Computed values

Task: estimate the HSE06 result for La₂InO₂ (lanthanum indium oxide) (I4/mmm, #139).
Answer: theoretical VBM–CBM gap 0.14 eV

Q: What does r²SCAN+rVV10 give for AgBaLaSSe₂ (Cmcm, #63)?
A: The slope of Eg versus pressure is -40.1 meV/GPa, the theoretical derivative of the band gap with respect to ln V is 1.99 eV, the theoretical volume deformation potential of the minimum direct band gap is 0.78 eV and the bulk modulus of elasticity is 49.6 GPa.

Task: estimate the HSE06 result for K₂BaPbF₈ (potassium barium lead fluoride) (P2/m, #10).
Answer: theoretical VBM–CBM gap 4.02 eV

Q: What does r²SCAN+rVV10 shifted to the HSE06 gap give for TlCuGa₂Br₈ (thallium copper gallium bromide) (P-3, #147)?
A: The RI (long-wavelength limit) is 2.00, the high-frequency relative permittivity is 3.98, the n at 589 nm is 2.06, the long-wavelength Δn is 0.012, the birefringence (λ = 589 nm) is 0.014 and the Abbe number is 22.

Q: What does r²SCAN+rVV10 give for C₁₃H₁₆N₂O₆ (P-1, #2)?
A: The nitrogen 2p occupation number per atom is 3.1 and the occupied N 2p band center relative to the valence band maximum is -3.61 eV.

Task: estimate the r²SCAN result for BaLaMgO₆Ru (I-4, #82).
Answer: electric field gradient Vzz at Ba -6.15 ×10²¹ V/m², ηQ(Ba) 0.05, Ba quadrupolar coupling magnitude 35.1 MHz, highest zero-field quadrupole resonance frequency of the Ba nuclei 17.6 MHz, electric field gradient Vzz at La -11.7 ×10²¹ V/m² and ηQ(La) 0.01

Measurements on TlCuSe (P4/nmm) find a band gap of 0.56 eV (polycrystal, doped, Arrhenius fit of Hall carrier density).
Task: estimate the HSE06 result for TlCuSe (thallium copper selenide) (P4/nmm, #129).
Answer: theoretical VBM–CBM gap 0.39 eV

Q: What does r²SCAN+SOC give for diindium tritelluride (In₂Te₃) (Cm, #8)?
A: The spin-orbit-induced spin splitting in the valence band is 120 meV, the SOC-induced conduction-band spin splitting is 24 meV and the spin-splitting coefficient αCB is 0.58 eV Å.

Task: estimate the HSE06 result for CsCrNpS4 (P-1).
Answer: theoretical direct band gap 1.19 eV

Q: What does r²SCAN+SOC give for AsF₇Pb (P-1, #2)?
A: The spin-orbit-induced spin splitting in the valence band is 0.00 meV, the valence-band spin-splitting coefficient α is 0.00 eV Å, the SOC-induced conduction-band spin splitting is 0.00 meV and the spin-splitting coefficient αCB is 0.00 eV Å.

Task: estimate the r²SCAN result for DyHg2 (P6/mmm).
Answer: electronic DOS at the Fermi energy 0.51 per eV per atom

Task: estimate the r²SCAN result for La₈Co₃Rh intermetallic (Cm, #8).
Answer: electric field gradient Vzz at Rh 3.47 ×10²¹ V/m² and ηQ(Rh) 0.09

Q: What does r²SCAN give for KBePaS4 (P21/m)?
A: The theoretical smallest direct gap including spin–orbit coupling (SOC) is 1.01 eV.

Task: estimate the r²SCAN result for Cu₅Ag intermetallic (Pmmm, #47).
Answer: theoretical VBM–CBM gap 0.00 eV

Task: estimate the r²SCAN+rVV10 result for Ba3B2Se6 (C2/m).
Answer: slope of Eg versus pressure -147 meV/GPa, theoretical derivative of the band gap with respect to ln V 4.18 eV, theoretical volume deformation potential of the minimum direct band gap 1.04 eV and bulk modulus of elasticity 28.4 GPa

Task: estimate the r²SCAN+rVV10 shifted to the HSE06 gap result for Cl₆Hg₃SnTe₂ (C2/m, #12).
Answer: E_onset (direct absorption, α = 1/μm) 2.98 eV, theoretical blueshift of the absorption onset from the bandgap 0.31 eV, E_onset (direct absorption, α = 10/μm) 3.29 eV, α_dir(589 nm) 0.00 per μm and ideal solar cell efficiency for a 0.5 μm thick absorber with direct absorption only 4.2 %

Q: What does r²SCAN give for VZn₂ intermetallic (Cmcm, #63)?
A: The ΔHf is -0.08 eV per atom.

Q: What does r²SCAN give for Sc₈CuGa₂ intermetallic (C2/m, #12)?
A: The gallium 4p occupation number per atom is 2.9 and the band center ε_4p − EF of occupied Ga states is -2.02 eV.

Q: What does r²SCAN give for TaNiAl intermetallic (Imma, #74)?
A: The ΔHf is -0.49 eV per atom.

Q: What does r²SCAN+rVV10 give for KNaSnS₃ (potassium sodium tin sulfide) (Cmcm, #63)?
A: The Na quadrupolar coupling magnitude is 1.94 MHz, the highest zero-field quadrupole resonance frequency of the Na nuclei is 0.997 MHz, the electric field gradient Vzz at Sn is -19.6 ×10²¹ V/m² and the ηQ(Sn) is 0.42.

Task: estimate the r²SCAN result for LiCaPb intermetallic (P-6m2, #187).
Answer: Re(ε) at 633 nm 5.6 and imaginary relative permittivity (2nk) at 633 nm 13

Task: estimate the r²SCAN+U+rVV10 result for C₂H₆FeO₆ (P2₁/c, #14).
Answer: ΔHf -1.10 eV per atom

Task: estimate the r²SCAN result for LaScMgZn intermetallic (P4mm, #99).
Answer: Drude plasma frequency 2.74 eV, root mean square (RMS) electron velocity on the Fermi surface 2.83 ×10⁵ m/s, λ × ρ0 21.3 ×10⁻¹⁶ Ω m², minimum unscreened plasma frequency 2.61 eV, maximum plasma energy ħω_p 2.81 eV and resistivity–mean free path product along the best axis 20.3 ×10⁻¹⁶ Ω m²

Q: What does r²SCAN+U shifted to the HSE06 gap give for SrNi2V2O8 (R-3)?
A: The E_onset (direct absorption, α = 1/μm) is 4.19 eV, the theoretical blueshift of the absorption onset from the bandgap is 0.00 eV, the E_onset (direct absorption, α = 10/μm) is 4.58 eV, the α_dir(589 nm) is 0.00 per μm and the ideal solar cell efficiency for a 0.5 μm thick absorber with direct absorption only is 0.0 %.

Q: What does r²SCAN+rVV10 give for Sr2Sb2S5 (P21/c)?
A: The theoretical volume deformation potential of the minimum direct band gap is 0.80 eV and the bulk modulus of elasticity is 30.3 GPa.

Q: What does r²SCAN give for Y6Rh2Bi (Immm)?
A: The Y 4d contribution to N(EF) in states per eV per Y atom is 0.80, the Rh 4d contribution to N(EF) in states per eV per Rh atom is 0.24, the Bi 6s contribution to N(EF) in states per eV per Bi atom is 0.038 and the Bi 6p contribution to N(EF) in states per eV per Bi atom is 0.12.

Task: estimate the r²SCAN result for VMn₂Ni₉ intermetallic (P4/mmm, #123).
Answer: d ln M/d ln V 0.68 and bulk modulus of elasticity 201 GPa

Task: estimate the r²SCAN result for Sc6Cu5Ge (Immm).
Answer: germanium 4p occupation number per atom 3.5 and band center ε_4p − EF of occupied Ge states -2.83 eV

Task: estimate the r²SCAN+rVV10 result for CsScSn₂Cl₈ (cesium scandium tin chloride) (P-3, #147).
Answer: V/N 29.3 Å^3/atom

Task: estimate the r²SCAN result for La₃Pt₂Ge₄ (lanthanum platinum germanide) (C2/m, #12).
Answer: average Bader charge of La 1.52 e, average Bader charge of Pt -1.31 e and average Bader charge of Ge -0.48 e

Task: estimate the r²SCAN result for Ag₂Au₃Zn₂ intermetallic (Immm, #71).
Answer: average imaginary part of the interband relative permittivity (800–2500 nm) 33

Q: What does r²SCAN give for BaMg₃Ag intermetallic (P2₁/m, #11)?
A: The elastic tensor component C44 is 9.3 GPa, the elastic tensor component C55 is 19.9 GPa, the elastic tensor component C66 is 4.0 GPa, the elastic tensor component C15 is -1.7 GPa, the elastic tensor component C25 is -5.5 GPa and the elastic tensor component C35 is 2.6 GPa.